Simulation summary

rev-vdW-DF2 gives GaS (R-3m) a volume of 21.9 Å³/atom. When GaS (P63/mmc) is measured, the volume is 21.57 Å³/atom (diffraction). HSE gives orthorhombic La4MgN4Zn (Cmmm, no. 65) a volume of 18.6 Å³/atom. MS0 predicts that TiNbMoSi (P4mm) has a volume of 15.6 Å³/atom. GGA-PBEsol gives orthorhombic PtRhW (Imm2, no. 44) a volume of 14.5 Å³/atom. GGA-PBEsol predicts that rhombohedral CGaTa2 (R3m, no. 160) has a volume of 13.9 Å³/atom. PET-OMat-S (machine-learned potential) predicts that Heusler Co2MnSi (Fm-3m, no. 225) (under biaxial strain of -0.5% in the (001) plane) has a volume of 11.1 Å³/atom. Experiment gives unstrained Co2MnSi (Fm-3m) a volume of 11.09 Å³/atom (diffraction). optB88-vdW gives monoclinic AsAuKRb (P21/m, no. 11) (under biaxial strain of -2.25% in the (010) plane) a volume of 30.7 Å³/atom. SevenNet-0 (machine-learned potential) gives Sc2TeSe3 (P-4m2) a volume of 22.6 Å³/atom. r²SCAN predicts that tetragonal CrNTi (P4/nmm, no. 129) has a volume of 10.3 Å³/atom. GGA-PBEsol predicts that Zr2N2S (P-3m1) (-2.4% uniaxial strain along [0001]) has a volume of 14.1 Å³/atom. Experiment gives unstrained Zr2N2S (P-3m1) a volume of 14.43 Å³/atom (diffraction). MACE-MPA-0 (machine-learned potential) gives orthorhombic C4TiW3 (Cmmm, no. 65) a volume of 10.2 Å³/atom. sX-LDA gives tetragonal PbSe2Sn (P4/mmm, no. 123) (under biaxial strain of -1.6% in the (001) plane) a volume of 26.5 Å³/atom. PET-OMat-S (machine-learned potential) predicts that tetragonal AuTa2 (I4/mcm, no. 140) has a volume of 18.4 Å³/atom. r²SCAN predicts that Ni2In-type magnesium silicide has a volume of 19.5 Å³/atom. Experiment gives Mg2Si (Fm-3m) a volume of 21.22 Å³/atom (diffraction). mBEEF gives rhombohedral B7N6P (R3m, no. 160) a volume of 6.5 Å³/atom. HSE predicts that cubic Ir7Ti (Fm-3m, no. 225) has a volume of 14.0 Å³/atom.